{"compound": "SnSiGe2", "space_group": "P3m1", "system": "at 1.5 GPa", "method": "DFT (PBEsol)", "average volume per atom [Å³ per atom]": 24.2}
{"compound": "cubic Ta₃Nb", "space_group": "Fm3̄m", "method": "SCAN+rVV10", "average volume per atom [Å³ per atom]": 17.5}
{"compound": "tetragonal MgPt₂Si", "space_group": "I4/mmm", "method": "DFT (r2SCAN)", "average volume per atom [Å³ per atom]": 14.6}
{"compound": "Cu", "space_group": "Fm-3m", "system": "-1% uniaxial strain along [110]", "method": "PET-OMat-S (machine-learned potential)", "average volume per atom [Å³ per atom]": 11.7, "measured": "unstrained Cu (Fm-3m): volume 11.83 Å³/atom (diffraction)"}
{"compound": "Pt3Au6ZnHg2", "space_group": "Cmm2", "system": "+2% biaxial strain in the (100) plane", "method": "PET-OMat-S (machine-learned potential)", "average volume per atom [Å³ per atom]": 17.8}
{"compound": "rhombohedral MgZn₃Ge₂O₈", "space_group": "R3̄m", "method": "DFT (r2SCAN)", "average volume per atom [Å³ per atom]": 10.2}
{"compound": "CdMg7O8", "space_group": "P3m1", "method": "DFT (PBEsol)", "average volume per atom [Å³ per atom]": 12.4}
{"compound": "tetragonal SrVNiAs₂", "space_group": "I4̄m2", "method": "PBEsol+U", "average volume per atom [Å³ per atom]": 19.0}